We ran PBE0-D3(BJ)//ωB97X-D3(BJ) on the gas-phase ion-pair formation e⁻ + Hf(NH2) → Hf⁺ + NH2⁻ + e⁻ (remark: not checked against measurements; an atom's spin-orbit lowering may be too small) and found that its 0 K thermochemical threshold energy is 10.40 eV.

We ran RPBE on r²SCAN+rVV10 geometries on (111)-oriented polar orthorhombic Hf$_{0.5}$Zr$_{0.5}$O$_{2}$ (space group Pca2_1) between short-circuited (0001)-oriented ruthenium electrodes (6 cation planes thick, ordered alloy, hcp Ru strained to fit the film, abrupt single-domain model, polarization counted from cubic fluorite, with 1/4 O removed for each outermost cation at its top interface, polarized away from the top interface) (remark: the same calculation in HSE06 missed its lab check) and found that its electron barrier height for polarization directed away from the interface is 1.48 eV, its electron SBH at the interface on the head side of the polarization vector is 1.82 eV, its Φ$_{p}$ (P pointing away from the interface) is 2.65 eV and its hole barrier height for polarization directed toward the interface is 2.31 eV.

When CH$_{3}$C(C)CH(ads) → CH$_{3}$CC(ads) + CH(ads) on Mo$_{3}$Si(110) with Si termination is calculated with harmonic transition-state theory on RPBE//rev-vdW-DF2, the lg(k$_{fwd}$/s⁻¹) at 200 °C is -2.8, the lg(k$_{fwd}$/s⁻¹) at 300 °C is 0.1, the lg(k$_{fwd}$/s⁻¹) at 400 °C is 2.1 and the log10 of the reverse reaction rate per site in s⁻¹ at unit coverages and 300 °C is 8.0.

When Ti3B4 [Immm] is calculated with RPBE//rev-vdW-DF2 (remark: not checked against measurements), the enthalpy of formation is -0.9 eV/atom.

We ran DFT (PBEsol) on the band of the antisymmetric Si-O stretch of O bonded to two Si (one mode per cell) at the reacting site after the step O-H* + SiMe3Cl → O-SiMe3* + HCl on a-SiO$_{2}$ terminated by OH at an areal density of 4.1 nm⁻² (cell area 1.5 nm²) (remark: such values missed their lab check in r2SCAN+rVV10; one small patch, and a learned potential made the glass; the product may have lower forms) and found that its harmonic frequency ω is 1111 cm^-1.

We ran HSE06 on r²SCAN geometries on an O atom (bonded to 2 Ga and 2 Zn; 3.50 Å from the defect) at interstitial H (charge -1; as a hydroxyl; nearest metals Zn at 2.5 Å, Zn at 2.6 Å, Ga at 2.9 Å, In at 3.4 Å and Ga at 3.5 Å) in amorphous oxide with a metal composition of In:Ga:Zn = 1:1:2 (remark: such values missed their lab check; a learned potential made the glass; metals trap two of the electrons, and in HSE06 such forms are almost never as stable as charge +1) and found that its electric quadrupole coupling constant C_Q of the O-17 nucleus is 2.86 MHz.

We ran r²SCAN ΔSCF on r²SCAN+rVV10 geometries on a surface Ru atom (bonded to 9 Ru, and to 2 C of the adsorbate; 0.1 Å above the adsorbate-free surface's top heavy atom; one of 2 alike) beside reacted Pt(MeCp)Me3 (split into C2H6Pt (on Ru), C6H7 (on Ru) and CH3 (on Ru)) on bare Ru(0001) (coverage 0.99 per nm²) (remark: its lab check passed, but had no case like this; other products may be lower) and found that its binding energy of the Ru 3d5/2 photoemission line (zero at the Fermi level, calibrated using one measured line) is 279.68 eV, its Ru 3d5/2 core-level shift with respect to the substrate line is -0.32 eV, its initial-state component of the Ru 3d5/2 binding energy shift with respect to the substrate line is -0.32 eV and its final-state component of the Ru 3d5/2 CLS (referenced to the substrate line) is 0.00 eV.

We ran r2SCAN meta-GGA on an unsupported (010) film with a thickness of 0.62 nm, made of titanium disilicide [#70] (ordered chlorine adatoms on the upper surface at 4.9 per nm², 9 atomic planes, both surfaces ending in silicon and cut 0.72 Å above the nearest underlying titanium plane, axes a, b, c in order of increasing length) (remark: not checked against measurements) and found that its chlorine adsorption energy ΔE$_{ads}$ per adatom (referenced to ½ Cl$_{2}$, negative if favorable, without zero-point correction) is -2.51 eV.

When wurtzite-structure GaN with 16.7% of its cation sites occupied by Y ((0001) epitaxial film, -1% biaxial strain, alloy modeled by one Ga$_{40}$Y$_{8}$N$_{48}$ SQS) is calculated with r²SCAN+rVV10, the ρ is 5.961 g cm⁻³, the effective polar phonon frequency perpendicular to c is 526 cm^-1 and the effective polar phonon frequency along c is 477 cm^-1.

When BO adsorbed on Ni/Si-terminated NiSi(111) is calculated with rev-vdW-DF2, the net atoms-in-molecules (AIM) charge of the adsorbate is -1.24 e, the ΔΦ (after minus before adsorption) at one adsorbate per 1.16 nm² is 0.15 eV and the ω$_{max}$ of the adsorbate (harmonic) is 958 cm^-1.

We ran r²SCAN+rVV10 on rock-salt AlN co-doped with 25 at.% Mg and 8.33 at.% Mo (cation basis) (relaxed lattice parameters and positions (zero stress), one Al$_{32}$Mg$_{12}$Mo$_{4}$N$_{48}$ SQS, no configurational averaging) and found that its N effective coordination number is 5.7 and its mean bond distance of N to its bonded neighbours is 2.053 angstrom.

When the intermediate in the aqueous cleavage of the Si-N bond of Si(OH)3-NH2 (a cluster model of silicon nitride) by H3PO4 (1 further explicit water, etchant at 1 mol/L, associative path; at this point: adduct) is calculated with B3LYP-D4/C-PCM, the Si–N_LG distance (LG: leaving group) is 1.951 angstrom.

When BC adsorbed on Al-terminated θ-CuAl2(001) is calculated with r²SCAN+rVV10//rev-vdW-DF2 (remark: the same calculation in rev-vdW-DF2 missed its lab check), the E$_{form}$ (ref. BH$_{3}$(g), CH$_{4}$(g), H$_{2}$(g)) is 1.12 eV.

When an O atom (bonded to 2 In and 1 Ga; 3.54 Å from the defect) at interstitial H (charge -1; as a hydroxyl; nearest metals In at 2.4 Å, In at 2.7 Å, In at 2.7 Å, In at 2.8 Å and In at 3.0 Å) in a-In-Ga-O (cation ratio In:Ga = 1:2) is calculated with r2SCAN meta-GGA (remark: such values missed their lab check; a learned potential made the glass; it may ionize in a larger cell; metals trap two of the electrons, and in HSE06 such forms are almost never as stable as charge +1; includes a lasting rearrangement of the glass), the electric quadrupole coupling constant C_Q of the O-17 nucleus is -5.46 MHz and the electric field gradient asymmetry parameter is 0.75.

When the 180° domain wall parallel to (31$\bar{4}$0) in InN (wurtzite, P6_3mc) (array of kinks spaced 3.5 cells apart on an IDB*, wall moves as the kinks move, -2% equibiaxial strain in the (0001) plane) is calculated with HSE06 on r²SCAN+rVV10 geometries (remark: not checked against measurements; small changes of the gap are unreliable), the calculated electronic band gap (of a single domain, on the supercell's k-mesh) is 0.7 eV, the calculated electronic band gap (with the walls, on the supercell's k-mesh) is 0.8 eV, the valence-band edge shift with respect to the single domain is 0.00 eV and the conduction band offset relative to a single domain is 0.05 eV.

We ran r²SCAN with HSE06 band edges on interstitial F in cubic BAs [F-43m] (with the pure elements as reservoirs) (remark: a lower state may be missing; not checked against measurements) and found that its E$_{form}$ (E$_{F}$ at midgap) is 0.93 eV and its defect charge state q (E$_{F}$ at midgap) is 0.00 e.

We ran HSE06-D3(BJ)//r²SCAN+rVV10 on the reaction [CH3O3S]* + MoCl5 → Cl* + [CH3O3S]MoCl4 at a full inhibitor layer of methanesulfonic acid (bound by MeSO3H + OH* → CH3SO3* + H2O; 3.6 per nm²) on amorphous Al2O3 with 7.2 OH per nm² (1.11 nm² cell) (remark: not checked against measurements; in the adsorbed product the ligand only bridges to the surface; one patch of a glass that a learned potential made; the slab has a lower form) and found that its adsorbed-product state energy with respect to the isolated reactants is -0.79 eV.

When HfCl4 adsorbed on a full inhibitor layer of aniline (bound by aniline → C6H6N* + ½ H2; 2.6 per nm²) on bare Mo(110) (1.54 nm² cell) is calculated with transition-state theory on r²SCAN+rVV10 (remark: not checked against measurements; with estimated vibrations), the Arrhenius activation energy E$_{a}$,des for desorption of the intact molecule, T = 250 °C is 0.60 eV, the log10 of the frequency factor for molecular desorption in s⁻¹ at 250 °C is 17.1, the base-10 logarithm of the rate constant for desorption of the intact molecule in s⁻¹ at 150 °C is 9.9, the base-10 logarithm of the rate constant for desorption of the intact molecule in s⁻¹ at 250 °C is 11.3 and the base-10 logarithm of the rate constant for desorption of the intact molecule in s⁻¹ at 350 °C is 12.2.

We ran rev-vdW-DF2//r²SCAN+rVV10 on the reaction SiH3Cl(g) → SiH3* + Cl* (dissociative adsorption; the two halves go to facing atoms of two dimer rows) at whichever two nearby dimer atoms give the lowest path (bare Si and bare Si) on clean Si(001)-2×1 (2.36 nm² cell) (remark: not checked against measurements; a state with two lone dangling bonds may have a lower, spin-polarized form) and found that its product energy referenced to the separated reactants is -1.69 eV.

When Ca:Hf$_{0.5}$Zr$_{0.5}$O$_{2}$ in the antipolar Pbca phase, 3.12 cation% Ca, with compensating V_O on 1.56% of O sites (-1% biaxial strain relative to the polar phase's (111) plane, lowest-energy orientation for this phase, one Zr$_{16}$Hf$_{15}$CaO$_{63}$ SQS cell) is calculated with r2SCAN meta-GGA (remark: not checked against measurements), the energy relative to the polar o-phase (Pca2_1) film is -14.8 meV per formula unit.

We ran r²SCAN+rVV10 on the reaction Si-O + NH3 → Si-NH2 + H-O of one molecule with one Si-O bond in amorphous Si$_{40}$O$_{40}$N$_{18}$C$_{10}$H$_{14}$ cell representing SiOCN with 11 at.% H (at one 1.68 Å bond picked for a low transition state, with the attacked Si bonded to 2 O, 1 N and 1 C, and the leaving O to 2 Si at an angle of 153° to the bond, in the product) (remark: the glass is a bond-switching model) and found that its Si(attacked)–O(leaving) distance is 2.89 angstrom, its r(Si_attacked–N_molecule) is 1.69 angstrom, its distance of the transferred hydrogen atom from the molecule's nitrogen atom is 2.88 angstrom and its d(O_leaving–H_transferred) is 0.97 angstrom.

We ran rev-vdW-DF2//r²SCAN+rVV10 on the reaction C6H13S* + H2 → HexSH + H* at a full inhibitor layer of hexanethiol (bound by HexSH → C6H13S* + ½ H2; 6.1 per nm²) on bare Cu(111) (1.48 nm² cell) (remark: r2SCAN+rVV10 missed its lab check on layers' densities and losses) and found that its adsorbed-product state energy with respect to the isolated reactants is 0.46 eV, its net reaction energy with reactants and products at infinite separation is 1.64 eV and its by-product desorption energy is 1.17 eV.

We ran HSE06 on r²SCAN geometries on an O atom (bonded to 1 In and 2 Ga at 1.83 to 2.13 Å) in am-InGaZnO$_{4}$ (defect-free, melt-quenched sample 7) (remark: such values missed their lab check; a learned potential made the glass) and found that its electric quadrupole coupling constant C_Q of the O-17 nucleus is 5.41 MHz.

We ran r2SCAN meta-GGA on a Si vacancy with added 3 H near the interface of SiO2 on the polar faces of 4H-SiC (Si-face (0001) 4H-SiC under study at interface 1 with SiO$_{2}$, defect depth 3.2 Å in the 4H-SiC) (remark: one site in one model; the same calculation in HSE06 missed its lab check) and found that its E$_{t}$ − E$_{v}$ (0/-1), 4H-SiC is 1.04 eV.

We ran ωB97X-D3(BJ) on the gas-phase ligand exchange Cu(dmap)2 + SiH2Cl2 → Cu(dmap)Cl + SiH2ClOCH(CH2N(CH3)2)(CH3) (dmap: 1-dimethylamino-2-propoxide) and found that its reaction entropy change ΔS at 298 K and a pressure of 1 bar is 27.6 J/(mol K) and its ZPE contribution to the enthalpy of reaction is 4.9 kJ/mol.

We ran r²SCAN on r²SCAN+rVV10 geometries on a free-standing (001) slab of polar orthorhombic (Pca21) HfO$_{2}$ with 6 cation layers (c-axis polarization, per 26 Å² cell: 1 extra OH⁻ on the positive side, 1 extra H⁺ on the negative side) (remark: not checked against measurements; sensitive to the arrangement of H) and found that its difference in vacuum energy level, positively poled face minus negatively poled face is 0.09 eV.

When wurtzite Zn$_{0.67}$Mg$_{0.33}$O:Al with 4.17% cation-site substitution and 2.08% of cation sites vacant for charge compensation (relaxed lattice parameters and positions (zero stress), one Zn$_{29}$Mg$_{16}$Al$_{2}$O$_{48}$ SQS, no configurational averaging) is calculated with r2SCAN meta-GGA (remark: not checked against measurements), the squared thickness-mode coupling factor k_t² is 12.7 %.

When the reaction CCH$_{2}$CHCCCH$_{2}$CHC* + O* → CCHCH$_{2}$CCCHCHC* + OH* on the Ir(111) surface is calculated with RPBE//rev-vdW-DF2 (remark: not checked against measurements), the energy change of the surface reaction, each species adsorbed on its own is -0.05 eV.

When adsorbed CCHCC on the Si-terminated (011) facet of PtSi (axes chosen so that b < a < c) is calculated with rev-vdW-DF2, the minimum adsorbate–surface C–Si distance is 1.82 angstrom, the minimum adsorbate–surface C–Pt distance is 2.15 angstrom, the maximum C-C bond length within the adsorbate is 1.41 angstrom and the length of the C–H bond in the adsorbed state is 1.10 angstrom.

Measurements on TiO2 (I41/amd) find a band gap of 3.4 eV. We ran DD-PBE0 on r²SCAN+rVV10 geometries on anatase (titania) and found that its calculated electronic band gap is 3.5 eV.

We ran r²SCAN+rVV10 on the etch reaction CoCl2(s) + Hacac(g) → CoCl(acac)(g) + HCl(g) of solid CoCl$_{2}$ [R-3m] and found that its overall reaction energy per removed atom is 1.91 eV.

We ran harmonic transition-state theory on r²SCAN+rVV10//rev-vdW-DF2 on the decomposition of adsorbed Al(N(CH$_{3}$)$_{2}$)(Me-amd) to adsorbed Al(Me-amd) and adsorbed N(CH$_{3}$)$_{2}$ on the Al/Ir-terminated (110) surface of IrAl (Me-amd: N,N'-dimethylacetamidinate) (remark: the same calculation in rev-vdW-DF2 missed its lab check on barriers) and found that its lg(k$_{fwd}$/s⁻¹) at 200 °C is 2.1, its lg(k$_{fwd}$/s⁻¹) at 300 °C is 4.1, its lg(k$_{fwd}$/s⁻¹) at 400 °C is 5.5 and its log10 of the reverse reaction rate per site in s⁻¹ at unit coverages and 300 °C is 6.0.